Compound & Space group & Functional & Result & expt. \\
\hline
L12 Pt3Sn & Pm-3m & rVV10 & density of states within about 0.4 eV of the Fermi level 0.345 states/eV per atom & - \\
NpAl$_2$ & No. 191 & LDA & density of states within about 0.4 eV of the Fermi level 1.765 states/eV per atom; spin polarisation near the Fermi level 30.36 %; largest spin moment on one atom 3.168 μB & NpAl2 (Fd-3m): ordered moment = 1.52 μB (polycrystal, for Np, 237Np Mössbauer hyperfine field) \\
ZrTiSeTe$_3$ & No. 6 & r²SCAN+D3(BJ) & density of states within about 0.4 eV of the Fermi level 0.357 states/eV per atom & - \\
A15 V3Pt & Pm-3n & r²SCAN & density of states within about 0.4 eV of the Fermi level 1.155 states/eV per atom & - \\